Computed values

compound  space group  system  theory  theoretical band-gap energy [eV]  experiment
ScGa3N4  Pm  -  HSE06 hybrid DFT  3.5  -
cubic barium stannate  No. 221  uniaxially strained by -0.5% along [001]  revPBE  0.5  unstrained BaSnO3 (perovskite, Pm-3m): band gap = 3.1 eV
hafnium oxide  No. 164  under +1.8% shear between [11-20] and [0001]  HSE06@PBE  6.3  unstrained HfO2 (phase not stated): band gap = 5.68 eV (approximate value)
rhombohedral germanium telluride  -  under an applied pressure of 4 GPa  DFT (PBE)  0.3  GeTe (distorted rock salt, R3m) at ambient pressure: band gap = 0.6 eV